DFT results

## ferberite (iron tungstate) (P2/c, no. 13)
r2SCAN+U results
calculated min. direct gap: 1.85 eV

## Ca4MgSb4 (Cmce, no. 64)
HSE06 results
calculated min. direct gap: 0.51 eV

## potassium hexafluorotitanate (P-3m1, no. 164)
PBE0 results
calculated min. direct gap: 8.05 eV
mass per unit volume: 2.93 g/cc
decomposition energy ΔEd (compound minus competing phases): 10 meV atom⁻¹
expt.: density 3.012 g/cm³ (trigonal)

## cubic sodium niobate
HSE06 results
calculated min. direct gap: 3.81 eV
expt.: NaNbO3 (Pbcm): smallest direct gap 4.45 eV (295 K, spectroscopic ellipsometry)

## KMgH3 (Pm-3m)
HSE06 results
calculated min. direct gap: 5.82 eV
mass per unit volume: 1.72 g/cc
decomposition energy ΔEd (compound minus competing phases): -14 meV atom⁻¹

## RbSb4F13 (I4/m, no. 87)
HSE06 results
calculated min. direct gap: 6.22 eV

## Cs2PdI2Cl4 (I4/mmm, no. 139)
HSE06 results
calculated min. direct gap: 2.20 eV
mass per unit volume: 4.05 g/cc
decomposition energy ΔEd (compound minus competing phases): 20 meV atom⁻¹

## Sr7Co2O10 (Immm, no. 71)
r2SCAN results
calculated min. direct gap: 0.34 eV

## rubidium telluride (Fddd, no. 70)
HSE06 results
calculated min. direct gap: 1.95 eV

## Cs3VSe4 (Pnma)
HSE06 results
calculated min. direct gap: 2.40 eV

## Cs3CuO2 (P4_2/mnm, no. 136)
r2SCAN results
calculated min. direct gap: 2.00 eV

## Mg3NF3 (Pm-3m, no. 221)
HSE06 results
calculated min. direct gap: 5.33 eV
mass per unit volume: 3.20 g/cc
decomposition energy ΔEd (compound minus competing phases): -11 meV atom⁻¹
expt.: density 3.18 g/cm³ (cubic, X-ray density, powder X-ray diffraction)

## α-sodium antimony disulfide
HSEsol results
calculated min. direct gap: 1.44 eV
mass per unit volume: 3.68 g/cc
decomposition energy ΔEd (compound minus competing phases): -55 meV atom⁻¹
expt.: NaSbS2 (alloy, Fm-3m): smallest direct gap 2.0 eV (film, optical absorption); NaSbS2 (β, NaCl type, high-temperature modification, Fm-3m): density 3.54 g/cm³ (directly measured, not X-ray density)

## ThRuSe3 (Pnma, no. 62)
HSE06 results
calculated min. direct gap: 1.49 eV

## Cs4InCrCl8 (I4/mmm)
r2SCAN+U results
calculated min. direct gap: 0.49 eV

## Cs2FeO(AsO4) (C2/m)
r2SCAN+U results
calculated min. direct gap: 3.09 eV

## LaIF2 (R-3m)
HSE06 results
calculated min. direct gap: 4.74 eV

## CsAgH2 (C2/c, no. 15)
r2SCAN results
calculated min. direct gap: 2.45 eV

## monoclinic vanadium sesquioxide
r2SCAN+U results
calculated min. direct gap: 0.58 eV
expt.: band gap 0.75 eV (monoclinic, antiferromagnetic insulator, single crystal, optical conductivity)

## CsAgF3 perovskite
HSE06 results
calculated min. direct gap: 2.17 eV
mass per unit volume: 5.25 g/cc

## SrSnN2 (I-42d, no. 122)
PBE results
calculated min. direct gap: 1.13 eV

## CsRbThBr6 (I-4, no. 82)
HSE06 results
calculated min. direct gap: 5.41 eV

## RbMnCl4 (Pm, no. 6)
PBE results
calculated min. direct gap: 0.46 eV

## Li4CuCl5 (C2/m, no. 12)
HSE06 results
calculated min. direct gap: 5.47 eV

## SrMg(CO3)2 (R32, no. 155)
HSE06 results
calculated min. direct gap: 6.96 eV
mass per unit volume: 3.30 g/cc
decomposition energy ΔEd (compound minus competing phases): 28 meV atom⁻¹

## magnesium iodate (P3, no. 143)
HSE06+D3 results
calculated min. direct gap: 5.18 eV
mass per unit volume: 5.02 g/cc
decomposition energy ΔEd (compound minus competing phases): 19 meV atom⁻¹

## Na3I2Cl (P-3m1)
HSE06 results
calculated min. direct gap: 4.44 eV

## Mg3Ni4O8 (R-3m, no. 166)
r2SCAN results
calculated min. direct gap: 1.08 eV

## Ca2BeN2 (C2/m, no. 12)
HSE06 results
calculated min. direct gap: 2.27 eV

## Cs2BiInCl6 (Fm-3m, no. 225)
HSEsol results
calculated min. direct gap: 1.54 eV
mass per unit volume: 3.73 g/cc
decomposition energy ΔEd (compound minus competing phases): 92 meV atom⁻¹

## lithium hexafluorophosphate (P312, no. 149)
r2SCAN0 results
calculated min. direct gap: 12.53 eV
mass per unit volume: 3.14 g/cc
decomposition energy ΔEd (compound minus competing phases): 20 meV atom⁻¹
expt.: LiPF6 (R-3): density 2.84 g/cm³

## cobalt ludwigite (Co3O2(BO3))
r2SCAN+U results
calculated min. direct gap: 1.75 eV